We ran LDA on tetragonal ZrCdO2Se (P4/mmm, #123) and found that its density of states within about 0.2 eV of the Fermi level is 0.224 states/eV per atom.

When ZnTe (F-43m) is calculated with GW (G₀W₀@PBE), the computed band gap is 2.29 eV. Experimentally, ZnTe (F-43m) has a band gap of 2.26 eV.

When tetragonal Al2YLuO6 (P4/mmm, #123) (pressurized to 3 GPa) is calculated with PBEsol, the change in volume is -1.331 %.

When Ta2WMo3 (Amm2) is calculated with PBE, the computed band gap is 0.00 eV.

When monoclinic ordered Sb2Se0.5Te2.5 (Cm, #8) is calculated with r2SCAN+D3(BJ), the mean electron effective mass is 0.13 m_e.

We ran HSE06@PBE on alpha-tungsten trioxide (P4/nmm, #129) and found that its computed band gap is 2.19 eV. As measured, WO3 (phase not stated) has a band gap of 2.7 eV (indirect, approximate).

We ran LAK on α-CsPbI3 (Pm-3m) and found that its volume is 52.8 Å³/atom. Experiment gives CsPbI3 (Pnma) a volume of 44.51 Å³/atom (295 K, diffraction).

When trigonal Mo2Nb2S7Se (P3m1, #156) is calculated with PBE+D3(BJ), the density is 5.183 g/cm³, the mean distance to the nearest neighbour is 2.442 Å, the lattice constant a is 3.240 Å, the lattice constant c is 24.00 Å and the mean distance from the Nb site to its 6 nearest neighbours is 2.452 Å.

When monoclinic GeSiCSn (Cm, #8) is calculated with LAK, the density of states within about 0.2 eV of the Fermi level is 0.034 states/eV per atom.

We ran PBE+rVV10L on trigonal Zn2NBr (P3m1, #156) and found that its lowest optical phonon at the zone centre (negative if imaginary) is 66.43 cm⁻¹.

We ran MS2 on CaTiO2S (P4/mmm) and found that its mean electron effective mass is 0.48 m_e.

We ran PET-OMAD-S (machine-learned potential) on rock-salt ZnO (Fm-3m) (+4.5% biaxial strain in the (001) plane, other dimensions held) and found that its energy relative to the unstrained cell is 39.92 meV/atom and its mean in-plane stress, positive in tension is 13.29 GPa.

We ran HSE06 on a free-standing 2D crystal of lead(II) oxide and found that its electron affinity is 1.73 eV.

When YAlO3 (Imma) is calculated with r2SCAN, the transverse speed of sound in a polycrystal is 4.468 km/s and the elastic Debye temperature is 685.2 K. In experiments on YAlO3 (perovskite structure, Pnma), the transverse speed of sound is 4.57 km/s (polycrystal).

We ran PBEsol on monoclinic ferrous chloride (C2/m, #12) (+1.5% uniaxial deformation along [010], cell otherwise fixed) (remark: not the ground state) and found that its largest spin moment on one atom is 3.369 μB. In experiments on unstrained FeCl2 (hexagonal, R-3m), the ordered moment is 4.4 μB (for Fe, neutron diffraction).

When Au3AgSn4 (R3) (+1% biaxial strain in the (0001) plane) is calculated with PBE, the strain normal to the (0001) plane is -1.563 %.

We ran MACE-MPA-0 (machine-learned potential) on tetragonal ordered HgS0.5Te0.5 (P-4m2, #115) (biaxially strained by +1% in the (001) plane) and found that its energy relative to the unstrained cell is 0.741 meV/atom and its mean in-plane stress, positive in tension is 0.374 GPa.

We ran rev-vdW-DF2 on cubic indium phosphide (F-43m, #216) (+2% biaxial strain in (001), no Poisson relaxation) and found that its lowest optical phonon at the zone centre (negative if imaginary) is 272.8 cm⁻¹.

When orthorhombic gallium tantalate (Cmc21, #36) (biaxially strained by -1% in the (010) plane) is calculated with PET-OMat-S (machine-learned potential), the volume is 12.8 Å³/atom.

When tetragonal Ni2CrMo (P4/mmm, #123) is calculated with SevenNet-0 (machine-learned potential), the elastic constant C44 is 113.7 GPa, the Poisson's ratio (Hill average) is 0.370, the longitudinal speed of sound in a polycrystal is 6.426 km/s, the transverse speed of sound in a polycrystal is 2.916 km/s and the elastic Debye temperature is 424.4 K.

We ran PBE+D3(BJ) on hexagonal tungsten disulfide (P63/mmc, #194) (+2.4% uniaxial deformation along [11-20], cell otherwise fixed) (remark: doubtful) and found that its mean electron effective mass is 0.55 m_e.

We ran r2SCAN on hexagonal zirconium nitride (P63/mmc, #194) (biaxially strained by -1% in the (11-20) plane) and found that its lattice constant a is 3.168 Å, its lattice constant c is 5.433 Å, its density is 7.346 g/cm³, its mean distance to the nearest neighbour is 2.270 Å, its shortest distance from Zr to its first shell of neighbours is 2.270 Å and its longest distance from Zr to its first shell of neighbours is 2.291 Å. In experiments on unstrained ZrN (fcc, Fm-3m), the density is 7.35 g/cm³.

When monoclinic Al3GaSc2N6 (Cm, #8) is calculated with PBEsol, the hole mass (harmonic mean over directions) is 0.549 m_e.

We ran LDA (VWN) on a sheet of MoS2 and found that its computed band gap is 0.00 eV.